1. hexagonal Pt2Si3 (P63/mmc, No. 194): DFT-PBE volume 16.2 Å^3/atom
2. elpasolite Cs2NaLaCl6 (Fm-3m): DFT-PBE lowest zone-centre optic mode frequency (negative when imaginary) -32.30 1/cm, mean electronic dielectric constant ε_∞ 2.648, direction-averaged n(0) 1.627, signed birefringence (n_ε − n_ω) 0.000
3. monoclinic CsSrCl3 (Cm, No. 8): MACE-MPA-0 (machine-learned potential) (remark: doubtful) volume 37.5 Å^3/atom
4. AgAsO2 (C2): DFT-PBEsol calculated band gap E_g 2.27 eV
5. tetragonal CaWO4 (I41/a, No. 88), (001)-plane biaxial strain: -3%: PET-OMat-S (machine-learned potential) strain energy 13.90 meV/atom, average in-plane stress (σ_xx + σ_yy)/2 (tensile > 0) -5.837 GPa
6. orthorhombic LaBiTe3 (Cmcm, No. 63): DFT (LDA) ΔE_f -0.71 eV atom⁻¹
7. CuAu-type NiPt: DFT-PBEsol calculated band gap E_g 0.00 eV; vs expt.: Pt0.5Ni0.5 (alloy, disordered fcc, Fm-3m): band gap 0 eV (a metal, no gap)
8. tetragonal TlSbO2 (P4mm, No. 99), (001)-plane biaxial strain: -1.5%: PBE+D3(BJ) (remark: without LO-TO splitting) highest optical phonon frequency at Γ 485 1/cm
9. BaPbHf2O6 (Pmm2), +1.6% uniaxial strain along [001]: HSE06@PBE calculated smallest direct gap 5.066 eV
10. monoclinic GeBiSbTe4 (C2/m, No. 12), (001)-plane biaxial strain: -1.6%: MACE-MPA-0 (machine-learned potential) strain energy 2.578 meV/atom, average in-plane stress (σ_xx + σ_yy)/2 (tensile > 0) -0.825 GPa
11. monoclinic AlBN2 (Cm, No. 8): DFT-PBEsol volume 9.1 Å^3/atom
12. SnSiO4 (Cmmm), -1% biaxial strain in the (001) plane: rigid-ion Morse (force field) volume 10.0 Å^3/atom
13. monoclinic MgNi3V4O12 (C2/m, No. 12): PBE+U volume 10.1 Å^3/atom
14. laffittite (AgHgAsS3), (001)-plane biaxial strain: +1%: PET-OMat-S (machine-learned potential) volume 23.9 Å^3/atom; vs expt.: unstrained AgHgAsS3 (Cc): volume 21.86 Å³/atom (diffraction)
15. LiSi2 (P-3m1): PET-OMAD-S (machine-learned potential) ΔE_f 0.01 eV atom⁻¹
16. scheelite-type CaMoO4 (I41/a, No. 88): DFT-PBE calculated smallest direct gap 3.369 eV; vs expt.: band gap 4.5 eV (tetragonal scheelite, single crystal, optical absorption)